When Cs3LuCl3Br3 (R3m) (at 1 GPa) is calculated with PBE0@PBE, the calculated E_g^dir is 6.474 eV.

When Ta2NbWO8 (C2/m) (-2.4% biaxial strain in the (001) plane) is calculated with DFT (PBE), the V/N is 11.5 Å³/atom.

We ran DFT (PBE) on fluorite HfH2 (Fm-3m) (remark: doubtful: the cell is unstable against strain in DFT) and found that its second-order elastic constant C11 is 99.18 GPa, its second-order elastic constant C12 is 174.0 GPa and its second-order elastic constant C44 is -33.49 GPa.

When 3C-silicon carbide (F-43m) (+3% uniaxial strain along [110]) is calculated with PW91, the V/N is 10.8 Å³/atom. Experimentally, unstrained SiC (F-43m) has a volume of 10.35 Å³/atom (diffraction).

We ran DFT-LDA on Cd2HgF6 (P-3m1) and found that its heat of formation is -2.28 eV/atom.

When Li2NiZrS4 (P2/m) is calculated with DFT (PBEsol), the heat of formation is -1.16 eV/atom.

When TaRu3 (Pm-3m) is calculated with DFT (PBE), the heat of formation is -0.18 eV/atom.

We ran DFT (PBE) on MnCoSb2As2 (Pm) (+1.8% shear strain between [010] and [001]) and found that its electronic density of states near the Fermi level (within about 0.2 eV) is 0.444 states/eV per atom, its near-E_F spin polarization is -35.35 %, its largest atomic spin magnetic moment is 2.291 Bohr magnetons, its E_strained − E_unstrained is 0.824 meV/atom and its shear stress τ is 0.784 GPa.

When CdHgPBr (Pmm2) (+1.5% uniaxial strain along [010]) is calculated with DFT (PBEsol), the V/N is 29.3 Å³/atom.

We ran MACE-MPA-0+D3(BJ) (machine-learned potential) on Pb2CO2 (I-4m2) and found that its second-order elastic constant C11 is 130.2 GPa, its second-order elastic constant C12 is 69.71 GPa, its second-order elastic constant C13 is 60.58 GPa, its second-order elastic constant C33 is 117.0 GPa and its second-order elastic constant C44 is -376.9 GPa.

We ran SevenNet-l3i5 (machine-learned potential) on TiVSi4 (Amm2) (-1.2% biaxial strain in the (010) plane) and found that its E_strained − E_unstrained is 1.872 meV/atom and its mean in-plane stress (negative in compression) is -1.819 GPa.

We ran DFT (PBEsol) on Co2PdNi (R-3m) (-3% biaxial strain in the (0001) plane) and found that its electronic density of states near the Fermi level (within about 0.2 eV) is 1.114 states/eV per atom, its near-E_F spin polarization is -61.48 %, its largest atomic spin magnetic moment is 1.718 Bohr magnetons, its E_strained − E_unstrained is 34.19 meV/atom and its mean in-plane stress (negative in compression) is -16.98 GPa.

When SnSe2 (P-3m1) (on the lattice of SnS2) is calculated with HSE06 hybrid DFT, the calculated bandgap is 0.63 eV. Experimentally, unstrained SnSe2 (trigonal, P-3m1) has a band gap of 0.97 eV.

When InAl2 (I4/mmm) (at 4 GPa) is calculated with PET-OMAD-S (machine-learned potential), the softest optical mode frequency at q = 0 (negative if unstable) is 60.02 1/cm.

We ran PET-MAD-S 1.6 (machine-learned potential) on Cd2ZnS2Se (Cm) and found that its V/N is 24.3 Å³/atom.

When B20 cobalt monogermanide is calculated with RPBE (remark: without LO-TO splitting), the highest phonon wavenumber at q = 0 (without LO–TO splitting) is 286 1/cm.